DFT results

* Cu₂V (P4/nmm): DFT (r2SCAN) average volume per atom 12.1 Å³ per atom
* In₉Rh₄La₁₁ (Cmmm): r2SCAN+rVV10 average volume per atom 27.3 Å³ per atom
* Au8Sc7CrS16 (R-3m): r2SCANh average volume per atom 22.3 Å³ per atom
* double perovskite TaErSr₂O₆: DFT (r2SCAN) average volume per atom 13.9 Å³ per atom
* hexagonal perovskite Nb₄Ba₅O₁₅: hybrid DFT (HSE06) average volume per atom 14.3 Å³ per atom [experiment: volume = 14.28 Å³/atom (298 K, diffraction)]
* BiCdNi (F4̄3m): DFT (r2SCAN) average volume per atom 20.9 Å³ per atom
* ScLuO₂ (R3̄m): r2SCAN+rVV10 average volume per atom 15.7 Å³ per atom
* Ce4AsS3 (I4/mmm): DFT (PBEsol) average volume per atom 22.9 Å³ per atom
* LaLiSb₂ (P4/nmm): DFT (r2SCAN) average volume per atom 26.9 Å³ per atom
* MgRb₄Cl₆ (R3̄c): r2SCAN+rVV10 average volume per atom 30.2 Å³ per atom
* bcc barium metal, non-spin-polarized: DFT (r2SCAN) average volume per atom 65.0 Å³ per atom [experiment: Ba (Im-3m): volume = 62.50 Å³/atom (5 K, diffraction)]
* AgYSrS₃ (C2/m): DFT (r2SCAN) average volume per atom 23.3 Å³ per atom
* ScSbTe3 (R3m): HSE06+D3 average volume per atom 28.9 Å³ per atom
* SnBaSb₂ (P2₁/m): r2SCAN+rVV10 average volume per atom 34.4 Å³ per atom
* GeSiTe₃ (P2₁/c): r2SCAN+rVV10 average volume per atom 31.2 Å³ per atom
* Ga₇InCu₈O₁₆ (C2/m): r2SCANh average volume per atom 11.1 Å³ per atom
* TiY₈Si₇O₂₈ (Cm), non-spin-polarized: r2SCAN0 average volume per atom 13.1 Å³ per atom
* Ga₃CuCa₄ (Amm2): r2SCAN+rVV10 average volume per atom 25.0 Å³ per atom
* GaSrAs (P3m1): DFT (r2SCAN) average volume per atom 26.0 Å³ per atom
* ordered Mg₀.₂Cd₀.₈Te (I4̄m2): DFT (r2SCAN) average volume per atom 35.0 Å³ per atom
* ordered Cd₀.₈Zn₀.₂O (R3m): DFT (r2SCAN) average volume per atom 15.3 Å³ per atom
* CuScSnS3 (Cmc21): DFT (r2SCAN) average volume per atom 20.4 Å³ per atom
* BiGa₂Te (P4/mmm): DFT (PBEsol) average volume per atom 25.0 Å³ per atom
* pyrochlore Y2Ge2O7 (Fd-3m): r2SCAN+rVV10 average volume per atom 11.0 Å³ per atom [experiment: Y2Ge2O7 (P43212): volume = 13.01 Å³/atom (295 K, diffraction)]